Calculated properties

r2SCAN gives langasite (space group P3, no. 143) a calculated least direct gap of 4.48 eV.
r²SCAN+rVV10 predicts that scheelite-type rubidium perrhenate has an energy of formation of -2.1 eV per atom. Experimentally, it has a formation enthalpy of -256.9 kcal/mol (298 K).
HSE06 predicts that SnBa$_{8}$O$_{6}$ (space group I4/mmm, no. 139) has a calculated band gap of 0.1 eV.
r2SCAN predicts that NaGe$_{2}$SiP$_{3}$ (space group Pmc2$_{1}$, no. 26) has a volume of 22 Å³ per atom.
r²SCAN+rVV10 gives Sr$_{3}$GeSi$_{2}$O$_{9}$ (space group C2/c, no. 15) a net moment of 0.0 μB per atom.
PBEsol predicts that thallium(I) telluride (space group Fm$\bar{3}$m, no. 225) has a volume of 38 Å³ per atom. Measurements on Tl2Te (C2/c) find a volume of 32.68 Å³/atom (293 K, diffraction).
r²SCAN+rVV10 predicts that AlBeAgTe$_{3}$ (space group P2$_{1}$, no. 4) has an energy of formation of -0.4 eV per atom.
r2SCAN predicts that GaCuIr$_{4}$Ti$_{2}$ (space group P4/mmm, no. 123) has a density of 14.82 g/cm³, an energy above competing phases of 19 meV/atom, a cohesive energy of 6.31 eV/atom and a states at Fermi level of 0.12 per eV per atom.
r2SCAN predicts that a (001)-oriented ZnRh$_{2}$Te surface (space group I4/mmm, no. 139) has a work function of 4.3 eV.
r2SCAN predicts that the (130) surface of Ti4ZnN2 (space group Cmcm) has a work function of 3.8 eV.
spin-polarised G0W0@r²SCAN (with PBEsol+U's spin-orbit coupling added) gives MnSe$_{2}$O$_{7}$ (space group P$\bar{3}$, no. 147) (start: r²SCAN) a band gap by G0W0 from r2SCAN with spin-orbit coupling of 3.09 eV, a splitting of the conduction edge between the spins by G0W0 from r2SCAN with spin-orbit coupling of 0.00 eV and a margin from the conduction edge up to the lowest empty d level by G0W0 from r2SCAN with spin-orbit coupling of 0.00 eV.
r2SCAN predicts that a (111)-oriented PbBaS$_{4}$ surface (space group C2, no. 5) has a surface energy of 0.3 J/m².
r2SCAN gives the (11-20) surface of Y3Pt4 (space group R-3) a surface energy of 1.3 J/m².
HSE06+D3 gives Zn4PoTe2Se (space group I-4) a calculated band gap of 1.8 eV.
r2SCAN predicts that Si37C35 (space group P3m1) has a bulk modulus of 220 GPa.
HSE06 gives CuY$_{2}$CsTe$_{2}$Se$_{2}$ (space group P3m1, no. 156) a calculated band gap of 1.2 eV.
r2SCAN predicts that Ni7PdSi8 (space group P-1) has a net moment of 0.0 μB per atom.
r2SCAN gives CsTaF6 (space group R-3m) a density of 4.62 g/cm³, an energy above competing phases of 29 meV/atom and a cohesive energy of 5.25 eV/atom.
HSE06 gives YNa$_{2}$IO$_{6}$ (space group P2$_{1}$/c, no. 14) a calculated least direct gap of 4.77 eV and a calculated band gap with spin-orbit coupling of 4.78 eV.
HSEsol gives Pb$_{26}$CsSe$_{26}$Br (space group Fm$\bar{3}$m, no. 225) an energy of formation of -0.6 eV per atom.
r²SCAN+U+rVV10 gives MgCuSe$_{4}$O$_{10}$ (space group P$\bar{1}$, no. 2) a volume of 14 Å³ per atom.
r2SCAN gives Ti$_{2}$Pb$_{2}$K$_{2}$O$_{7}$ (space group P$\bar{3}$, no. 147) a bulk modulus of 38 GPa.
HSE06 predicts that Na3CuNb2Sb2O12 (space group P-1) has a calculated least direct gap of 1.83 eV.
r2SCAN predicts that BaInO3 (space group Pm-3m) has a density of 6.55 g/cm³, an energy above competing phases of 129 meV/atom and a states at Fermi level of 0.60 per eV per atom.